crystal & symmetry & system & method & result & measured \\
\hline
Sr₂CdO₃ & Imm2, no. 44 & - & OFR2 & calculated minimum direct energy gap 1.832 eV & - \\
Zn₂CdTeO₆ & R3, no. 146 & - & HSE & calculated minimum direct energy gap 2.938 eV & - \\
Mg3AsBr3 & Pm & - & GGA-PBEsol & calculated minimum direct energy gap 1.498 eV & - \\
CdHgSTe & Cm, no. 8 & +3.6% shear strain between [010] and [001] & HSE & calculated minimum direct energy gap 0.633 eV; total energy per atom referenced to zero strain 2.203 meV per atom; shear component of the stress tensor 0.650 GPa & - \\
CdZn3S4 & Amm2 & on the lattice of MgZn3S4 & DD-r2SCANH & calculated minimum direct energy gap 3.515 eV & Cd0.25Zn0.75S (alloy, P63mc): band gap = 3.2 eV (film, optical absorption) \\
Be₂Zn₃Se₄Te & R3m, no. 160 & -3% biaxial strain in the (11-20) plane & r2SCAN+D4 & calculated minimum direct energy gap 2.150 eV & - \\
zinc-blende CdTe & F-43m & +3.38% shear strain between [001] and [110] & r2SCANh & calculated minimum direct energy gap 1.547 eV & unstrained CdTe (F-43m): band gap = 1.5 eV (bulk) \\
Li₂MgGeTe₄ & I4̄, no. 82 & - & PBEsol0 & calculated minimum direct energy gap 2.871 eV & - \\